crystal, symmetry, case, theory, remark, calculated VBM–CBM gap [eV], experiment
ordered Ba0.5Sr0.5TiO3, "I4mm, No. 107", (001) plane strained biaxially by +1.2%, GLLB-SC, -, 3.79, "Ba0.5Sr0.5TiO3 (alloy, Pm-3m): optical gap = 3.05 eV (film, spin-coated at 5500 rpm on Si, annealed at 850 C, Tauc plot from reflectance)"
ZnMnTe2, "P-3m1, No. 164", -, WC, not the ground state, 0.00, "ZnMnTe2 (alloy, F-43m): optical gap = 2.0 eV (UV-vis-NIR absorption edge)"